DFT results

DFT (PBEsol) run on SnP3 [R-3m] finished: cell volume per atom = 20.3 Å^3/atom; vs measured: volume 20.65 Å³/atom (diffraction)
DFT (PBEsol) run on ZrVRu2 [P4/mmm] finished: formation energy per atom = -0.34 eV atom⁻¹
HSE06 hybrid DFT run on HfAuIn [F-43m] finished: calculated VBM–CBM gap = 0.61 eV
DFT (PBEsol) run on ReAlSn [I4mm] finished: c33 = 306.4 GPa, c44 = 153.4 GPa, Poisson's ratio (Voigt–Reuss–Hill average) = 0.215, polycrystalline P-wave velocity = 5.524 km/s, vt (polycrystal) = 3.328 km/s, Debye temperature from elastic constants = 432.8 K
DFT (PBEsol) run on Li2TlSbBr6 [R-3] finished: cell volume per atom = 31.7 Å^3/atom
N12 run on YAuZnAl2 [I4mm] finished: cell volume per atom = 18.6 Å^3/atom
r²SCAN+D3(BJ)-ATM run on YScGa2N4 [P4mm] (remark: doubtful) finished: mean high-frequency relative permittivity = 8.484, orientationally averaged refractive index in the long-wavelength limit = 2.913
r2SCAN meta-GGA run on In3Ga2P5 [I-4m2] finished: harmonic average of the effective mass of holes over crystal directions = 0.195 mₑ
LDA+U run on TiO2 [C2/m] finished: cell volume per atom = 11.7 Å^3/atom; vs measured: TiO2 (P42/mnm): volume 10.40 Å³/atom (diffraction)
DFT (PBEsol) run on Ti2TaN3 [Immm] finished: cell volume per atom = 9.7 Å^3/atom
HISS run on InGa2Sb3 [C2/m] finished: calculated direct band gap = 0.718 eV
DFT-LDA run on Ta2WSiC4 [P3m1] finished: calculated VBM–CBM gap = 0.00 eV
DFT (PBEsol) run on CsScS2 [R-3m] finished: formation energy per atom = -1.78 eV atom⁻¹
DFT (PBEsol) run on CuRh2Pt [I4/mmm] finished: cell volume per atom = 13.4 Å^3/atom
DFT (PBEsol) run on Na2CaGeCl6 [R3], -1.5% biaxial strain in the (0001) plane (remark: without LO-TO splitting) finished: maximum zone-center phonon frequency (no LO-TO splitting) = 243 cm-1
r2SCAN meta-GGA run on TiWMo2Si8 [P4/mmm] finished: average DOS within approximately ±0.4 eV of the Fermi level = 0.211 states/eV per atom